{"compound": "Hf2Zr2PtCu", "space_group": "Pm", "method": "MACE-MPA-0 (machine-learned potential)", "E_mix (ref. Hf₄PtCu and Zr₄PtCu, both Cmmm) [meV per atom]": 5.125}
{"compound": "tetragonal Ga₂PBi(110) surface", "space_group": "I4̄2d, tetragonal", "system": "8.3 Å thick", "method": "DFT-PBEsol", "ionization potential [eV]": 4.63}
{"compound": "monoclinic PdTe₅", "space_group": "P2/m, monoclinic", "system": "Pb_Pd center, substitution level 1/4", "method": "DFT (r2SCAN)", "unit-cell edge length a [Å]": 5.303, "unit cell dimension b [Å]": 4.243, "lattice constant c [Å]": 8.211, "avg. dopant–NN distance (6 neighbors) [Å]": 3.132, "relative change in volume per atom [%]": 3.930}
{"compound": "Gd2S3-type scandium(III) oxide", "space_group": "Pnma, orthorhombic", "method": "hybrid DFT (HSE06)", "V/N [Å³/atom]": 10.3, "experiment": "Sc2O3 (Ia-3): volume 11.89 Å³/atom (296 K, diffraction)"}
{"compound": "CaLaNi4Ge2", "space_group": "P-6m2", "method": "DFT (LDA)", "remark": "doubtful: it includes the strain energy of another functional's geometry", "E_f [eV atom⁻¹]": -0.46}
{"compound": "Ag3AuSe2", "space_group": "R32", "system": "(10-10) surface, 6.3 Å film", "method": "hybrid DFT (HSE06)", "computed energy gap [eV]": 1.88, "experiment": "bulk Ag3AuSe2 (I4132): band gap 0.9 eV (powder, diffuse reflectance)"}
{"compound": "layered lithium niobite", "system": "Ni_Li center, substitution level 1/8", "method": "PBEsol+U", "net magnetic moment of the simulation cell (spin only) [μ_B]": 1, "largest single-site spin moment (m_max) [μ_B]": 1.247}
{"compound": "orthorhombic CaNiGa₄", "space_group": "Pmma, orthorhombic", "system": "neutral V_Ga center (next to 2 Ni), 24-atom cell, μ_i = μ_i(pure element)", "method": "hybrid DFT (HSE06)", "remark": "doubtful: it includes the strain energy of another functional's geometry", "E_form [eV]": 0.50}
{"compound": "wolframite-type magnesium tungsten oxide(001) surface", "space_group": "P2/c, monoclinic", "system": "7.4 Å thick", "method": "PBE0@PBE", "ionization potential [eV]": 8.51}
{"compound": "monoclinic iron(III) arsenate", "space_group": "C2, monoclinic", "method": "hybrid DFT (HSE06)", "computed largest gap near E_F [eV]": 4.537, "computed energy separation between the highest filled and lowest empty states [eV]": 4.537, "largest single-site spin moment (m_max) [μ_B]": 4.010, "experiment": "FeAsO4 (P21/c): ordered moment 4.01 μB (for Fe, 4.2 K, time-of-flight neutron powder diffraction)"}
{"compound": "trigonal GaAl₅As₂Sb₄", "space_group": "P3m1, trigonal", "system": "neutral V_As center (site 2 of 2), simulation box of 48 atoms", "method": "HLE16", "remark": "doubtful", "net magnetic moment of the simulation cell (spin only) [μ_B]": 1.004}
{"compound": "triclinic CsSnTe₂S", "space_group": "P1̄, triclinic", "system": "Sb_S center, substitution level 1/6", "method": "DFT (LDA)", "remark": "doubtful: it includes the strain energy of another functional's geometry", "substitution energy E_sub [eV]": 1.90}
{"compound": "eta-AuSn₄(100) surface", "space_group": "Ccce, orthorhombic", "system": "9.8 Å thick", "method": "DFT-PBEsol", "surface energy per unit area [J m-2]": 0.67}
{"compound": "tetragonal SrIrCoB₂(100) surface", "space_group": "I4̄m2, tetragonal", "system": "5.6 Å thick", "method": "DFT (r2SCAN)", "mean density of states in a window of roughly ±0.2 eV centred on E_F [states/eV per atom]": 0.538}
{"compound": "WNbS4", "space_group": "P-6m2", "system": "Re substituting for Nb, 1 in 4", "method": "DFT-PBEsol", "mean density of states in a window of roughly ±0.4 eV centred on E_F [states/eV per atom]": 0.189}
{"compound": "orthorhombic LaPtSiGe", "space_group": "Amm2, orthorhombic", "method": "DFT-PBEsol", "E_f [eV atom⁻¹]": -1.03}